Sb2S3, sheet, +2.4% biaxial strain in its plane | PET-OMat-S (machine-learned potential) | energy relative to the unstrained cell: 4.909 meV/atom | mean in-plane stress, positive in tension: 0.852 N/m
GdAg2Si2 (I4/mmm, No. 139) | PBEsol | density: 7.905 g/cm³ | mean distance to the nearest neighbour: 2.564 Å | lattice constant a: 4.123 Å | lattice constant c: 10.61 Å | mean distance from the Gd site to its 16 nearest neighbours: 3.245 Å [measured: a = 4.151, c = 10.709 Å (diffraction)]
hexagonal GeSb4Te7 (P-3m1, No. 164), ε_biax = -2.4% in the (0001) plane | r2SCAN+rVV10 | strain normal to the (0001) plane: 2.616 %
FePtPdNi (R3m), +2% biaxial strain in the (10-10) plane, other dimensions held | PBEsol | density of states within about 0.2 eV of the Fermi level: 1.025 states/eV per atom | mean Fermi velocity: 3.399 10⁵ m/s | spin polarisation near the Fermi level: -52.19 % | largest spin moment on one atom: 2.884 μB | energy relative to the unstrained cell: 15.55 meV/atom | mean in-plane stress, positive in tension: 9.136 GPa
Cs2RbBiF6 (Fm-3m, No. 225), under biaxial strain of +1.6% in the (001) plane, other dimensions fixed | r2SCAN | mean distance to the nearest neighbour: 2.551 Å | shortest distance from Cs to its first shell of neighbours: 3.503 Å | longest distance from Cs to its first shell of neighbours: 3.529 Å
elpasolite Rb2KCrF6 | revPBE | largest spin moment on one atom: 2.727 μB
InGaSe3 (C2/m, No. 12) | PBEsol (remark: without LO-TO splitting) | top optical phonon: 226 cm⁻¹
WMoS2Se2 (P-6m2, No. 187), ε_biax = -0.5% in the (0001) plane | r2SCAN+D3(BJ)-ATM | theoretical smallest direct gap: 1.220 eV [measured: WMoS2Se2 (alloy, P63/mmc): optical gap 1.74 eV (nanostructure, UV-Vis absorbance)]